First-principles data

- Cu2Ga4NiSr (10-10) (R-3m), 3.6 Å thin film: DFT-PBEsol calculated energy band gap 0.0 eV
- HfKO3 (110) (C2/c), 7.7 Å thin film: DFT-r2SCAN electron affinity 0.8 eV
- VMo6 (R-3m): SevenNet-l3i5 (machine-learned potential) K0 257 GPa
- Te (Pm-3m), (001) surface, 9.7 Å film: r2SCAN+SOC calculated energy band gap 0.0 eV [expt.: bulk Te (trigonal, P3121): band gap = 0.32 eV (quoted from earlier literature)]
- Br6CrCs2Li (10-10) (P-3m1), 12.9 Å thin film: vdW-DF2 magnetic moment 0.3 Bohr magnetons per atom
- AgAs2 (100) (P2_1/c), 11.7 Å thin film: HISS+SOC (remark: doubtful: it includes the strain energy of another functional's geometry) specific surface energy 0.2 J m⁻²
- NiPY2 (Amm2): SevenNet-0 (machine-learned potential) Voigt–Reuss–Hill shear modulus 26.22 GPa, E_VRH 71.11 GPa, polycrystalline Poisson's ratio ν (Hill average) 0.356, longitudinal acoustic velocity (polycrystalline average) 4.637 km/s, transverse wave speed cT in a polycrystalline solid 2.193 km/s, elastic-constant Debye temperature TD 269.0 K
- Au3Cu (I4/mmm), (100) surface, 7.9 Å film: HSE12s (remark: doubtful: it includes the strain energy of another functional's geometry) specific surface energy 1.1 J m⁻²
- Cl2I2MgRb2 (100) (I4/mmm), 5.1 Å thin film: HISS+SOC calculated smallest valence-to-conduction band gap at the same k-point 4.803 eV
- MnS2 (R-3m), 2D sheet, layer count 4: DFT (LDA) cleavage energy Ecl 0.1 J m⁻²
- gamma-AlTi, lead incorporated on the aluminum sublattice (Pb(Al)), 1 out of 16: DFT-HSE06 ΔE_sub 0.9 eV
- NiRhZn2 (Fm-3m): BLYP DOS within ~0.2 eV of EF 0.347 states/eV per atom, Fermi-surface average of vF 5.486 10⁵ m/s
- InAlPSb (Cm): PET-OMAD-S (machine-learned potential) Voigt–Reuss–Hill shear modulus 24.44 GPa, E_VRH 64.15 GPa, ω_max(Γ) of the simulation cell 365.4 1/cm, polycrystalline Poisson's ratio ν (Hill average) 0.312, estimated Vickers hardness (empirical correlation) 3.691 GPa, longitudinal acoustic velocity (polycrystalline average) 4.431 km/s
- CoGaGeRu (110) (F-43m), 4.2 Å thin film: HSEsol calculated energy band gap 0.0 eV
- Hf5Si3 (P63/mcm), Al substituting for Hf (8-fold site), 1 in 20: DFT-PBEsol ΔE_sub 1.1 eV
- AgAuCs2Te2 (11-20) (P-6m2), 7.1 Å thin film: DFT-r2SCAN electron affinity 2.3 eV